GGA-PBEsol run on TiSi₂C₃ [I4̄m2] finished: Hill shear modulus = 81.68 GPa, Hill Young's modulus E_H = 215.7 GPa, c11 = 406.3 GPa, c12 = 50.33 GPa, c13 = 139.6 GPa
GGA-PBEsol run on 2H-SiC [P6₃mc], +1.2% uniaxial strain along [0001] (remark: without LO-TO splitting) finished: ω_max(Γ) = 807 cm⁻¹ [experiment: unstrained SiC (3-layer polytype, F-43m): highest zone-centre phonon 795 cm⁻¹ (Raman)]